We ran DFT-PBEsol on InGaAl4As6 (C222) and found that its electron band mass is 0.08 m0.
When undoped ZnTiO3 (R-3) is measured, the band gap is 3.1 eV. We ran AM05 on a neutral oxygen vacancy (V_O) in ilmenite-type ZnTiO3 (R-3, no. 148) (periodic cell with 40 atoms) and found that its calculated maximum gap around the Fermi energy is 1.512 eV and its calculated gap between the highest occupied and lowest unoccupied levels is 1.267 eV.
We ran DFT-PBEsol on a 2D sheet of PtSeS and found that its electron affinity is 4.50 eV.
We ran WC on a film, in (010) orientation, of ZrSi (thickness ≈ 8 Å, Sn substituted for the outermost Si) and found that its WF is 4.22 eV.
We ran DFT-r2SCAN on tetragonal ordered PbS0.5Se0.5 (P4/mmm, no. 123) and found that its cell volume per atom is 28.1 Å^3/atom.
Measurements on SnO (P4/nmm) find an optical gap of 4.2 eV (nanostructure, 1 layer, electron energy-loss onset). We ran GLLB-SC on a sheet of SnO (Pbcm) (2 layers) and found that its calculated energy gap is 3.45 eV.
When a neutral carbon vacancy (V_C) (next to 1 Si) in trigonal ordered Sn0.5Si0.5C (P3m1, no. 156) (32-atom supercell, elemental reference states) is calculated with DFT-PBEsol, the energy of formation is 0.76 eV.
We ran DFT-PBEsol on a neutral cobalt-on-silicon antisite defect (Co_Si) in rhombohedral CoSi2 (R-3m, no. 166) (in-plane strain: -2.25% biaxial, plane: (111), cell size: 24 atoms, μ_Si at the Si-rich limit) and found that its energy of formation is 2.81 eV.